CuLiNaPO4 (space group P6_2) by DFT-HSE06 → calculated least direct gap 4.55 eV, density 2.97 g/cm³, energy above competing phases 120 meV/atom
NbTaHf2C4 (space group R-3m) by DFT-PBEsol → formation energy -0.85 eV per atom
Ni4ScSi (space group P6_3/mmc), (11-24) face, NM calculation by DFT-r2SCAN → surface energy 2.03 J/m²
SrZr3N4 (space group R-3m) by DFT-r2SCAN → bulk modulus 205 GPa
Zr3YN4 (space group Pm-3m) by DFT (LDA) → bulk modulus 258 GPa
Sn2AlCuP4 (space group Pmn2_1) by r²SCAN+rVV10 → volume 21.8 Å³ per atom
CaAl2As2 (space group P63/mmc) by r²SCAN+rVV10 → bulk modulus 66 GPa
Zn12Li14N13 (space group R3), neutral vacant nitrogen site by DFT-r2SCAN → change of the net moment by a vacancy 0.00 μB
Ag4Ti5 (space group I4/mmm), (001) face by the study of adsorption in HSE06 (starting from r²SCAN's structures) (remark: on one of two sides that nearly tie) → adsorption energy of Cl by HSE06 -1.15 eV
MnCo7As24 (space group R-3) by DFT-r2SCAN → volume 17.5 Å³ per atom
SnIn2MgSb4 (space group P-42m) by r²SCAN+rVV10, with faces that a learned potential relaxed and DFT didn't → formation energy of a 5 nm particle, from slabs that a learned potential relaxed and DFT didn't -0.014 eV per atom
Ta6Ir5Pt2Sn4Sb3 (space group C2) by DFT-r2SCAN → calculated band gap 1.05 eV
GdNaGe28Te6Se24 (space group Pm) by DFT-HSE06 → calculated band gap 1.13 eV
2H-copper aluminum oxide by DFT-r2SCAN → density 5.14 g/cm³, energy above competing phases -27 meV/atom, cohesive energy 5.58 eV/atom [experiment: CuAlO2 (delafossite, R-3m): density = 5.06 g/cm³]
Al8Mn3ZnO16 (space group P-4m2) by r²SCAN+U → volume 9.8 Å³ per atom
Au16Zr36SiC18P (space group Pm) by DFT-r2SCAN → volume 16.9 Å³ per atom
GaIn2N3 (space group Pna2_1) by DFT-r2SCAN → density 6.73 g/cm³, energy above competing phases 21 meV/atom, cohesive energy 3.93 eV/atom
InZn2AgS4 (space group I-42m) by DFT-r2SCAN → density 4.56 g/cm³, energy above competing phases 18 meV/atom, cohesive energy 3.26 eV/atom
TaLu3O7 (space group P1) by DFT-r2SCAN → density 9.91 g/cm³, energy above competing phases 13 meV/atom, cohesive energy 7.38 eV/atom
γ-magnesium orthosilicate by r²SCAN0 → volume 9.2 Å³ per atom [experiment: volume = 9.36 Å³/atom (diffraction)]
Sn3TiAg4Te8 (space group R-3m) by DFT-r2SCAN → density 7.06 g/cm³, energy above competing phases 51 meV/atom, cohesive energy 3.01 eV/atom, states at Fermi level 0.24 per eV per atom
Mg3K2Cs2F10 (space group I4/mmm) by DFT-HSE06 → calculated band gap 8.62 eV
Ga23Si2As12P11 (space group Cm), (010) face by DFT-r2SCAN → surface energy 0.81 J/m²
monoclinic tantalum trisulfide by r²SCAN+rVV10 → mean surface energy of the equilibrium shape 0.39 J/m², share of the equilibrium shape on its main form of face 55 %, flatness of the equilibrium shape 2.43, elongation of the equilibrium shape 2.15, sphericity of the equilibrium shape 0.70, formation energy of a 5 nm particle -0.886 eV per atom